At the revTPSS level, CaAg$_{2}$Ge$_{2}$ (#139) (-1% axial strain in the [110] direction) shows a calculated band gap E$_{g}$ of 0.0 eV.

At the DFT-PBEsol level, Ga2Al2N3As (P3m1) (at 10 GPa) shows a calculated band gap E$_{g}$ of 0.0 eV.

According to HSE12, Pt$_{5}$Mg (#123) (using the Pt$_{5}$Ag cell parameters) has a calculated band gap E$_{g}$ of 0.0 eV.

At the hybrid DFT (HSE06) level, CaPbTi$_{2}$O$_{6}$ (#99) (remark: doubtful: it relaxed to a cell whose proportions differ from the given one's by over 8%) shows a calculated band gap E$_{g}$ of 3.4 eV.

According to DFT (LDA), Ti$_{3}$Ni$_{3}$InGa$_{2}$ (#38) has a calculated band gap E$_{g}$ of 0.0 eV.

At the HSE03 level, 4Hb-tantalum disulphide (#194) (-0.75% isotropic strain within the (11$\bar{2}$0) plane) shows a calculated band gap E$_{g}$ of 0.0 eV.

At the hybrid DFT (HSE06) level, silver thioaluminate (#156) (+3% isotropic strain within the (0001) plane) shows a calculated band gap E$_{g}$ of 2.8 eV. When unstrained AgAlS2 (I-42d) is measured, the band gap is 3.19 eV (single crystal, 300 K, thermoreflectance).

According to r2SCAN+SOC, ordered ZrSi$_{0.25}$Ge$_{1.75}$ (#8) has a calculated band gap E$_{g}$ of 0.0 eV.

At the GW (G0W0@r2SCAN) level, HfIrBi (F-43m) (on the lattice of HfCoBi) shows a calculated band gap E$_{g}$ of 1.0 eV.

At the r2SCAN+SOC level, EuAg$_{2}$GaGe (#107) shows a calculated band gap E$_{g}$ of 0.0 eV.

At the DFT (r2SCAN) level, ordered Al$_{0.5}$Sc$_{0.5}$N (#12) (+3% equibiaxial strain in (100), other strain components zero) shows a calculated band gap E$_{g}$ of 1.3 eV.

At the LDA (VWN) level, niobium digermanide (#139) shows a calculated band gap E$_{g}$ of 0.0 eV. When NbGe2 (CrSi2 type, P6222) is measured, the band gap is 0 eV (metallic, no gap).

At the HSE12 level, Ge$_{4}$C (#160) (remark: doubtful) shows a calculated band gap E$_{g}$ of 0.2 eV.

At the hybrid DFT (HSE06) level, AgCd$_{2}$AlTe$_{4}$ (#121) (+3% isotropic strain within the (001) plane) shows a calculated band gap E$_{g}$ of 1.6 eV.

At the SCAN+rVV10 level, RbGeAs (P3m1) (on the lattice of KGeAs) shows a calculated band gap E$_{g}$ of 0.3 eV.

According to DFT (r2SCAN), CsGaSbH (#156) has a calculated band gap E$_{g}$ of 1.0 eV.

At the BEEF-vdW level, CaAg$_{2}$ (#74) (-3% isotropic strain within the (010) plane) shows a calculated band gap E$_{g}$ of 0.0 eV.

At the DD-r2SCANH level, ordered Mg$_{0.5}$Zn$_{0.5}$O (#115) (20 GPa) shows a calculated band gap E$_{g}$ of 5.3 eV. When Mg0.5Zn0.5O (alloy) is measured, the band gap is 4.5 eV (film, metastable solid solution).

At the hybrid DFT (HSE06) level, zinc-blende BeSe (F-43m) shows a calculated band gap E$_{g}$ of 3.5 eV. Measurements on it find a band gap of 4.0 eV.

At the DFT (r2SCAN) level, Ti$_{2}$PbO$_{2}$ (#139) shows a calculated band gap E$_{g}$ of 0.0 eV.

At the DD-RSH-CAM level, ordered Ba$_{0.5}$Sr$_{0.5}$AlGaO$_{4}$ (#147) shows a calculated band gap E$_{g}$ of 7.5 eV.

At the DFT-PBEsol level, Fe$_{2}$Co (#164) (+3% equibiaxial strain in (0001), other strain components zero) shows a calculated band gap E$_{g}$ of 0.0 eV.

At the evGW@r2SCAN level, SnPtS3Te (Pm) shows a calculated band gap E$_{g}$ of 1.4 eV.

At the hybrid DFT (HSE06) level, Cd3Mg2S5 (R3m) shows a calculated band gap E$_{g}$ of 2.6 eV.